rigid-ion Morse (force field) predicts that delafossite CuAlO2 [R-3m] (-2% uniaxial strain along [0001]) has a volume of 9.7 Å³/atom. Measurements on unstrained CuAlO2 (R-3m) find a volume of 10.04 Å³/atom (diffraction).

MS2 predicts that LiZrIrGe (lithium zirconium iridium germanide) [F-43m] has a hole mass (harmonic mean over directions) of 0.632 m_e.

r2SCAN+D3(BJ) gives LaPd4Zn intermetallic [F-43m] a volume of 17.8 Å³/atom.

DFT-PBEsol predicts that Co3In2Ge (cobalt indium germanide) [Cmmm] has an elastic Debye temperature of 337.8 K.

MACE-MPA-0 (machine-learned potential) gives GeSe2 [Fdd2] a volume of 28.8 Å³/atom.

DFT-PBEsol gives Y3PdAg2 intermetallic [P4/mmm] (at the lattice parameters of Y3PdZn2) a lowest optical phonon at the zone centre (negative if imaginary) of 62.77 cm⁻¹.

DFT (LDA) predicts that Pt2SeS [Fmmm] (remark: doubtful: it includes the strain energy of another functional's geometry) has a formation energy of -0.35 eV/atom.

r2SCAN+D3(BJ) gives Sr4AsBiO [I4mm] (at the lattice parameters of Sr4PBiO) a mean electronic relative permittivity of 7.349 and a long-wavelength refractive index (mean over directions) of 2.711.

revTPSS predicts that Mo2BP [P63/mmc] has a volume of 12.7 Å³/atom.

optB88-vdW gives MgHgZnS3 (magnesium mercury zinc sulfide) [Pmm2] (remark: doubtful: it includes the strain energy of another functional's geometry) a formation energy of -0.92 eV/atom.

r2SCAN+D3(BJ) predicts that Sn2ZrS3Se3 [P3m1] (at 2 GPa) has a lattice constant a of 3.707 Å, a lattice constant c of 17.45 Å, a density of 5.289 g/cm³, a mean distance to the nearest neighbour of 2.615 Å and a mean distance from the Sn site to its 6 nearest neighbours of 2.624 Å.

AM05 predicts that TiVSi2C4 [Pm] has a formation energy of 0.03 eV/atom.

HISS gives BaSr2Cd [I4/mmm] a density of states within about 0.2 eV of the Fermi level of 0.871 states/eV per atom, a shear modulus (Hill average) of 9.67 GPa, a Young's modulus (Hill average) of 23.67 GPa, an elastic constant C11 of 26.84 GPa, an elastic constant C12 of 7.39 GPa and an elastic constant C13 of 9.53 GPa.

DFT-HSE06 predicts that Pt5Ga intermetallic [Cmmm] has a bulk modulus of 252 GPa.

LAK gives Zr4InAl intermetallic [P-6m2] a formation energy of -0.33 eV/atom.

DFT-r2SCAN predicts that HfTi2ZrN4 (hafnium titanium zirconium nitride) [P3m1] (at the lattice parameters of HfTi2MoN4) has a resistivity from phonons at 300 K (in the basal plane) of 37.62 μΩ cm, a resistivity from phonons at 300 K (along c) of 12.87 μΩ cm, an electron-phonon coupling constant λ of 0.467 and an electrons' mean free path at 300 K of 6.049 nm.

SOGGA gives In4P2BiSb [P3m1] a volume of 30.1 Å³/atom.

DFT-PBEsol predicts that Sr2AuN [R-3m] (remark: doubtful) has a mean electron effective mass of 0.14 m_e.

SevenNet-0 (machine-learned potential) gives MgAg3 intermetallic [Pmmm] (remark: without LO-TO splitting) a highest zone-center phonon frequency of 227 cm-1.

DFT-PBEsol gives K2Li2PtO4 (potassium lithium platinum oxide) [C2/m] (ε_[001] = +0.5%, uniaxial) a lowest optical phonon at the zone centre (negative if imaginary) of 84.73 cm⁻¹.

DFT (LDA) gives NbIrGa intermetallic [P-62m] a density of states within about 0.2 eV of the Fermi level of 0.386 states/eV per atom.

DFT (LDA) gives Ga5P4As [I-4m2] a hole mass (harmonic mean over directions) of 0.176 m_e, a shear modulus (Hill average) of 54.11 GPa, a Young's modulus (Hill average) of 134.3 GPa, an elastic constant C11 of 168.2 GPa and an elastic constant C12 of 30.35 GPa.

DFT-r2SCAN gives MgPb4S5 (magnesium lead sulfide) [Immm] a lattice constant a of 4.062 Å, a lattice constant b of 5.890 Å, a lattice constant c of 20.88 Å, a density of 6.738 g/cm³ and a mean distance to the nearest neighbour of 2.820 Å.

DFT-PBEsol gives GaAl3InCuS8 [R3m] an elastic Debye temperature of 404.4 K.

PET-OMAD-S (machine-learned potential) gives CaAl2SiSn [P3m1] a lowest optical phonon at the zone centre (negative if imaginary) of 76.19 cm⁻¹.

BEEF-vdW predicts that Zr4S3SeTe4 [P3m1] has a density of states within about 0.4 eV of the Fermi level of 0.344 states/eV per atom.

DFT-r2SCAN predicts that Al3In2PAs4 [I-4m2] (shear strain of +1.2% between the [001] and [100] directions) has an energy relative to the unstrained cell of 0.539 meV/atom and a shear stress of 0.589 GPa.

DFT-r2SCAN predicts that HfAuZn2 [F-43m] has a lowest optical phonon at the zone centre (negative if imaginary) of 112.7 cm⁻¹.

r2SCAN+D4 predicts that lithium aluminum disulfide [P6_3/mmc] (remark: without LO-TO splitting) has a highest zone-center phonon frequency of 682 cm-1.

rVV10 predicts that Ca2CdIBr5 [Cm] (-1.2% uniaxial strain along [010]) has a volume of 32.5 Å³/atom.

r2SCAN+SOC predicts that Zr3TaSi4 (zirconium tantalum silicide) [Pm] has a formation energy of -0.84 eV/atom.

LAK predicts that VSi [P213] (remark: doubtful: it includes the strain energy of another functional's geometry) has a formation energy of -0.40 eV/atom.